formula & space group & case & theory & remark & result & expt. \\
\hline
CrVO$_2$F$_6$ & Cm & - & r2SCAN+rVV10 & the magnetic order is undecided & site magnetic moment (max.) 0.80 Bohr magnetons; magnetization 0.09 T & - \\
ordered TlBr$_{0.25}$Cl$_{0.75}$ & Im$\bar{3}$m & - & r2SCAN+rVV10 & - & atomic volume 28.2 Å³/atom & - \\
CsYSc$_3$Ru$_3$Sn & I$\bar{4}$m2 & - & r2SCAN & - & K$_0$ 39 GPa & - \\
YbHf$_6$O$_{10}$N$_2$ & P1 & - & HSE06 & - & calculated direct band gap 1.83 eV; bandgap calculated with spin–orbit coupling (SOC) 1.34 eV & - \\
Cu$_3$AuSn & P2$_1$3 & - & r2SCAN & - & atomic volume 15.7 Å³/atom & - \\
Pb$_2$LuTaO$_6$ & Pnma & - & HSE06 & - & calculated E$_{gap}$ 3.76 eV & - \\
CsLa$_3$Eu$_2$ & P$\bar{3}$m1 & - & r2SCAN+rVV10 & - & site magnetic moment (max.) 7.40 Bohr magnetons; magnetization 0.00 T; magnitude of the spin polarisation P at the Fermi energy 0.00 %; energy of the lowest non-ferromagnetic order relative to the ferromagnetic state -88.3 meV per magnetic atom & - \\
Ca5Si2O8(CO3) & P21/c & - & r2SCAN & - & formation enthalpy -3.10 eV atom⁻¹ & formation enthalpy -1410.1 kcal/mol (spurrite) \\
YScNi$_2$ & Amm2 & - & r2SCAN & - & K$_0$ 86 GPa & - \\
ScSb$_2$ (001) & P4/nmm & - & r2SCAN+rVV10 & perhaps lowered by a distortion & surface energy per unit area 0.34 J/m^2 & - \\
ordered SrSn$_{0.5}$Si$_{0.5}$As$_2$ & C2/c & - & r2SCAN & - & G-modulus 25 GPa; Young's modulus 64 GPa & - \\
GdIn$_6$GaSe$_{20}$ (10$\bar{1}$) & P2$_1$ & - & r2SCAN & - & surface energy per unit area 0.06 J/m^2 & - \\
NiB & I4$_1$/amd & - & r2SCAN & - & ρ 7.30 g cm⁻³; formation energy with respect to competing phases 20 meV per atom; E$_{coh}$ per atom 5.65 eV atom⁻¹; D(E$_F$) 0.62 per eV per atom & NiB (CrB type, Cmcm): density 7.13 g/cm³ \\
ordered K$_{0.5}$Na$_{0.5}$Sr$_2$Ti$_2$TaN$_6$ & P4/nmm & - & r2SCAN & - & atomic volume 15.0 Å³/atom & - \\
YGa$_2$ & P6/mmm & - & r2SCAN & - & formation enthalpy -0.77 eV atom⁻¹ & formation enthalpy -204.3 kJ/mol (powder, high-temperature direct synthesis calorimetry) \\
HfGe4O10 & C2/m & - & r2SCAN & - & atomic volume 10.6 Å³/atom & - \\
Lu3AlC3 & Pnma & - & HSE06 & - & calculated direct band gap 0.51 eV; bandgap calculated with spin–orbit coupling (SOC) 0.47 eV & - \\
Ba$_2$WRe$_2$O$_{12}$ & P$\bar{1}$ & - & r2SCAN & - & ρ 5.49 g cm⁻³; formation energy with respect to competing phases 27 meV per atom; E$_{coh}$ per atom 6.01 eV atom⁻¹ & - \\
cubic GaV$_4$Se$_8$ & - & - & r2SCAN & - & atomic volume 20.4 Å³/atom & volume 20.02 Å³/atom (diffraction) \\
chalcopyrite CuInS2 & I-42d & (110) surface, slab: large & the study of adsorption in HSE06+D4 (starting from r2SCAN+rVV10's structures) & - & E$_{ads}$ of CO (HSE06+D4) -0.60 eV & - \\
NpB$_6$O$_{12}$ & P1 & - & r2SCAN+rVV10 & - & ρ 3.87 g cm⁻³; formation energy with respect to competing phases 37 meV per atom; E$_{coh}$ per atom 6.68 eV atom⁻¹ & - \\
BaSrTa2O4N2 & Cmc21 & (010) surface & r2SCAN+rVV10 & - & VBM depth below vacuum (semi-local functional) 2.20 eV; electron affinity E$_{ea}$ calculated with a semilocal XC functional 1.21 eV & - \\
wurtzite CoO & - & - & r2SCAN+U & - & atomic volume 11.9 Å³/atom & CoO (Fm-3m): volume 9.65 Å³/atom (diffraction) \\
NaGa$_5$O$_8$ & P4$_3$32 & hydrogen interstitial (H$_{i}$) & r2SCAN, against HSE06's band edges & - & donor level below the CBM 0.22 eV; acceptor charge transition level referenced to the VBM 4.17 eV; depth ΔE of the deepest defect level from the closer of E$_c$ and E$_v$ 0.22 eV; formation energy of interstitial H⁺ with the Fermi level at the valence band maximum (H$_2$ gas reference) -1.86 eV & - \\
Hf$_6$CN$_5$ & C2/m & - & r2SCAN & - & ρ 13.58 g cm⁻³; formation energy with respect to competing phases 11 meV per atom; E$_{coh}$ per atom 7.60 eV atom⁻¹; D(E$_F$) 0.25 per eV per atom & - \\
CaGd2MgAlSi3O11N & F222 & - & r2SCAN & - & formation enthalpy -3.17 eV atom⁻¹ & - \\
MoTeF$_{10}$ & P2$_1$ & - & r2SCAN+rVV10 & - & atomic volume 14.5 Å³/atom & - \\
Ba$_3$BN$_3$ & P4/mmm & - & HSE06 & - & calculated direct band gap 1.42 eV & - \\
TlTaF6 & R-3 & (11-20) surface & r2SCAN & - & E$_{ads}$ of H$_2$O (this calculation's functional) -0.42 eV & - \\
Sr$_{23}$O$_{22}$(O$_2$)$_2$ & Pmmm & - & r2SCAN & the magnetic order is undecided & site magnetic moment (max.) 0.24 Bohr magnetons; magnetization 0.03 T; magnitude of the spin polarisation P at the Fermi energy 80 %; energy of the lowest non-ferromagnetic order relative to the ferromagnetic state 0.0 meV per magnetic atom & - \\
B-β CsSnI$_3$ & - & - & HSE06 & - & calculated E$_{gap}$ 0.71 eV & - \\
Li$_2$Ag$_8$Pb$_5$Mg$_5$S$_{20}$ (201) & C2 & - & r2SCAN+rVV10 & - & VBM depth below vacuum 5.38 eV & - \\